{"formula": "barium zirconate (BaZrO3)", "sg": "I4/mcm, #140", "case": "under +2.25% shear between [100] and [001]", "xc": "GW (G₀W₀@r2SCAN)", "theoretical Eg [eV]": 4.90, "observed": "unstrained BaZrO3 (perovskite, Pm-3m): band gap 5.0 eV (powder, optical spectroscopy)"}
{"formula": "YWO4 (yttrium tungsten oxide)", "sg": "Cmmm, #65", "case": "(010) biaxial strain, ε = +3%", "xc": "GGA-PBEsol", "theoretical Eg [eV]": 0.00}
{"formula": "Ca2GaNbO6", "sg": "I4/m", "case": "on the lattice of Sr2GaNbO6", "xc": "GGA-PBEsol", "theoretical Eg [eV]": 3.50}
{"formula": "VGaF3 (vanadium gallium fluoride)", "sg": "Pm-3m, #221", "case": "(001) biaxial strain, ε = +1%", "xc": "GGA-PBEsol", "theoretical Eg [eV]": 0.00}
{"formula": "MgCd3Se3Te", "sg": "Pmm2, #25", "case": "at the lattice parameters of MgPb3Se3Te", "xc": "GGA-PBEsol", "remark": "doubtful: a control may not isolate what it is meant to, or may not be quite as described", "theoretical Eg [eV]": 0.00}
{"formula": "molybdenum disulfide (MoS2)", "sg": "P-6m2, #187", "case": "(0001) biaxial strain, ε = +3%", "xc": "HSE06+D3", "theoretical Eg [eV]": 1.03}
{"formula": "V-Rh compound VRh3", "sg": "Pm-3m, #221", "case": "(001) biaxial strain, ε = -0.8%", "xc": "HSE06", "theoretical Eg [eV]": 0.00}
{"formula": "Cs2KZrOF5", "sg": "I4mm, #107", "xc": "HSE06", "theoretical Eg [eV]": 6.63}